{"formula": "Ta3O6N", "sg": "Cc, monoclinic", "xc": "r2SCAN+rVV10", "theoretical Eg [eV]": 2.22}
{"formula": "TlAgCd2S4", "sg": "Pmn21", "xc": "HSE06", "theoretical Eg [eV]": 1.26}
{"formula": "GdCd7Zn8GeTe7Se8", "sg": "R3m", "xc": "HSE06", "theoretical Eg [eV]": 0.80}
{"formula": "Zr3C2O2", "sg": "R-3m, rhombohedral", "xc": "r²SCAN", "theoretical Eg [eV]": 0.00}
{"formula": "W3TeSe5", "sg": "P-62m", "xc": "HSE06", "theoretical Eg [eV]": 1.37}
{"formula": "Rb4Ag2H3I4F5", "sg": "P1", "xc": "HSE06", "theoretical Eg [eV]": 3.79}
{"formula": "MgHf2O5", "sg": "Cmcm, orthorhombic", "xc": "HSE06", "theoretical Eg [eV]": 6.45}
{"formula": "KNa11Rh6F36", "sg": "P1, triclinic", "xc": "HSE06", "theoretical Eg [eV]": 2.25}
{"formula": "CdSi2As3I", "sg": "Ama2", "xc": "HSE06", "theoretical Eg [eV]": 0.00}
{"formula": "Bi3Al3W2Se13", "sg": "P312, trigonal", "case": "non-spin-polarized", "xc": "HSE06+D3", "theoretical Eg [eV]": 1.12}
{"formula": "Ta3Nb2S2", "sg": "I4/mmm, tetragonal", "xc": "GGA-PBEsol", "theoretical Eg [eV]": 0.00}
{"formula": "Ba2InAs2F", "sg": "P4_2/mcm, tetragonal", "xc": "HSE06", "theoretical Eg [eV]": 1.98}
{"formula": "NaSr4GaAs2Te3", "sg": "P2/m, monoclinic", "xc": "r2SCAN+rVV10", "theoretical Eg [eV]": 1.18}
{"formula": "chalcopyrite cadmium germanium diarsenide", "sg": "I-42d, tetragonal", "lab value": "band gap = 0.57 eV", "xc": "HSE06", "theoretical Eg [eV]": 0.52}
{"formula": "BiSb3Te6", "sg": "R3m, rhombohedral", "lab value": "BiSb3Te6 (alloy, R-3m): band gap = 0.17 eV (FTIR absorption edge)", "xc": "r2SCAN+rVV10", "theoretical Eg [eV]": 0.39}
{"formula": "Ga(OH)2F", "sg": "P212121", "xc": "HSE06", "theoretical Eg [eV]": 5.98}
{"formula": "RbTiO3", "sg": "P-1, triclinic", "xc": "HSE06", "theoretical Eg [eV]": 4.65}
{"formula": "CuNbO4", "sg": "P2/c, monoclinic", "xc": "r²SCAN", "theoretical Eg [eV]": 0.88}
{"formula": "Ca2LaSbO6", "sg": "P21/c", "xc": "r2SCANh", "theoretical Eg [eV]": 5.25}
{"formula": "RbBeP", "sg": "P4/nmm, tetragonal", "xc": "r2SCAN+rVV10", "theoretical Eg [eV]": 1.41}
{"formula": "CrWO6", "sg": "P2_1/c, monoclinic", "xc": "r2SCAN+rVV10", "theoretical Eg [eV]": 2.28}
{"formula": "ZnBe3Se4", "sg": "Amm2, orthorhombic", "xc": "HSE06", "theoretical Eg [eV]": 3.28}
{"formula": "Sb2S3", "sg": "P-3m1", "lab value": "Sb2S3 (orthorhombic): band gap = 1.7 eV (0 K, approximate)", "xc": "HSE06+D3", "theoretical Eg [eV]": 0.72}
{"formula": "Ti8C4H", "sg": "R-3m", "xc": "r²SCAN", "theoretical Eg [eV]": 0.00}